DFT results

crystal & space group & system & method & remark & result & measured \\
\hline
VWS₄ & P6̄m2, No. 187 & - & DFT-PBE & doubtful: it includes the strain energy of another functional's geometry & formation energy -0.89 eV/atom & - \\
Sb$_{2}$Fe$_{2}$P$_{3}$Cl$_{3}$ & No. 25 & - & SevenNet-l3i5 (machine-learned potential) & doubtful: it relaxed to a cell whose proportions differ from the given one's by over 8% & lowest optical phonon at the zone centre (negative if imaginary) -83.61 cm⁻¹ & - \\
NbSi$_{7}$C$_{8}$ & No. 156 & +3% equibiaxial strain in (0001) & GFN1-xTB (tight binding) & - & density of states within about 0.4 eV of the Fermi level 0.206 states/eV per atom & - \\
Zn$_{2}$SSe & No. 156 & - & PBE+D3 & - & volume 21.2 Å³/atom & - \\
AlB$_{7}$N$_{8}$ & No. 8 & - & DFT (LDA) & - & computed band gap 1.71 eV & - \\
In4As3Sb & Fmm2 & - & DFT-PBEsol & - & volume 29.8 Å³/atom & - \\
VWS₂Se₂ & #156 & biaxially strained by +3% in the (0001) plane, cell otherwise fixed & DFT (LDA) & - & density of states within about 0.2 eV of the Fermi level 0.419 states/eV per atom; spin polarisation near the Fermi level -35.71 %; largest spin moment on one atom 0.560 μB & - \\
zinc-blende ZnTe & - & -1% equibiaxial strain in (110) & DFT-PBE & without LO-TO splitting & highest zone-center phonon 174 cm-1 & unstrained ZnTe (zinc blende, F-43m): highest zone-centre phonon = 177 cm⁻¹ (single crystal, 300 K, off-resonance Raman) \\
hcp Cu & No. 194 & - & DFT-PBEsol & without LO-TO splitting & highest zone-center phonon 261 cm-1 & - \\
RbCoZrF$_{7}$ & No. 63 & - & PBE+U & - & magnetic moment 0.30 μB/atom & - \\
D022 Mn3Ga & I4/mmm & +3% uniaxial strain along [100], other dimensions held & DFT-PBEsol & doubtful & energy relative to the unstrained cell 5.922 meV/atom & - \\
TlGaSSe & - & 2D sheet & DFT-PBEsol & - & lowest optical phonon at the zone centre (negative if imaginary) 39.91 cm⁻¹ & - \\